First-principles data

| Crystal | Space group | System | Functional | Remark | Result | measured |
|---|---|---|---|---|---|---|
| AgAlCuPt | P4/mmm | (1,1) superlattice | PBEsol | doubtful: it includes the strain energy of another functional's geometry | formation energy -0.38 eV atom⁻¹ | - |
| InGaO2 | - | sheet, two layers, parallel, O over O | optB88-vdW | doubtful | valence band maximum below the vacuum level 7.67 eV | - |
| AlO3Sc | Pm-3m | - | PBEsol | - | formation energy -2.99 eV atom⁻¹ | - |
| TaNbS2F4 | P4/mmm | 1 + 1 superlattice | PBEsol | - | mean density of states in a window of roughly ±0.4 eV centred on E_F 0.444 states/eV per atom | - |
| B4 OZn | - | - | PBE | - | lattice parameter a 3.287 angstrom; cell length c 5.306 angstrom; D_calc 5.445 g/cc; average nearest-neighbour interatomic distance 2.003 angstrom; mean separation ⟨d⟩ between zinc and its 4 closest neighbors 2.005 angstrom | a = 3.25, c = 5.206 Å, density 5.675 g/cm³ (wurtzite, 298 K, X-ray) |
| cubic CsPbBr3 | Pm-3m | - | PBEsol+D3 | - | V/N 39.0 A^3/atom | volume 40.45 Å³/atom (diffraction) |
| SSeTe2Zn4 | P3m1 | (2,2) superlattice | PBE | - | D_calc 5.113 g/cc; average nearest-neighbour interatomic distance 2.486 angstrom; lattice parameter a 4.154 angstrom; cell length c 27.28 angstrom; mean separation ⟨d⟩ between selenium and its 4 closest neighbors 2.511 angstrom; mean separation ⟨d⟩ between sulfur and its 4 closest neighbors 2.453 angstrom | - |
| AgCuIn2S2Se2 | C2 | (1,1) superlattice | HSE06 | - | theoretical bandgap 0.91 eV | - |